Computed values

formula, space group, measured, theory, atomic volume [Å3/atom]
Y2Ti4Zn3N3, C2/c, -, r2SCAN, 14.4
LiTlYBr5, C2/c, -, r²SCAN+rVV10, 32.6
In5Ti2Cl12, C2/m, -, r²SCAN+U+rVV10, 26.2
CaRhTeO6, P312, -, r2SCAN, 13.0
Na2Cd(SO4)2, C2/c, "volume 12.52 Å³/atom (294 K, diffraction)", r2SCAN, 12.4
Rh7Ir, Fm-3m, -, r2SCAN, 13.8
Ba3Ag3Zn8, Immm, -, r2SCAN, 23.6
Sc2RhAg, Fm-3m, -, r2SCAN, 18.1
Pt8GaAl2, Immm, -, r2SCAN, 15.2
C16H26FeSe2Si2, P-1, "volume 10.76 Å³/atom (200 K, diffraction)", r²SCAN+rVV10, 10.1
AgIrCl2F4, C2/m, -, r2SCAN, 17.0
V15Pt, Pm-3m, -, r2SCAN, 13.4
La4CuTe3, P2/c, -, r²SCAN+rVV10, 32.5
Sc3Pd2PtGa3, P-62m, -, r2SCAN, 17.2
Na3VSiO4(BO3), P2_1/m, -, r²SCAN+U, 11.6
Rb2CaHf3O8, R3m, -, r2SCAN, 17.9
Ba2Zn5Sn3, Ibam, -, r2SCAN, 24.5
marcasite-type osmium diantimonide, -, volume 21.26 Å³/atom (diffraction), r2SCAN, 21.7
La5YBi6, C2/m, -, r²SCAN+rVV10, 35.5
CaYMg2, P4/mmm, -, r2SCAN, 29.3
CoZnGe, P42/mmc, -, r2SCAN, 14.3
Cu3Zn2Si, P63/mmc, -, r2SCAN, 12.8
Y2Co3Ga4, Fmmm, -, r2SCAN, 16.7
MnRu2As, Fm-3m, -, r2SCAN, 13.5